Simulation summary

r2SCAN predicts that CdSiO3 (space group R-3, No. 148) has a volume of 10.4 Å3/atom. As measured, CdSiO3 (P21/c) has a volume of 12.62 Å³/atom (293 K, diffraction).
r2SCAN gives Na3Ag3As2 (space group R-3m, No. 166) a volume of 23.1 Å3/atom.
LDA predicts that Zn3Sb2 (space group C2/m, No. 12) ((010) biaxial strain, ε = +2.4%) has a volume of 23.9 Å3/atom.
PET-OMat-S (machine-learned potential) predicts that LaMnAl4 (space group Pmma, No. 51) has a volume of 18.9 Å3/atom.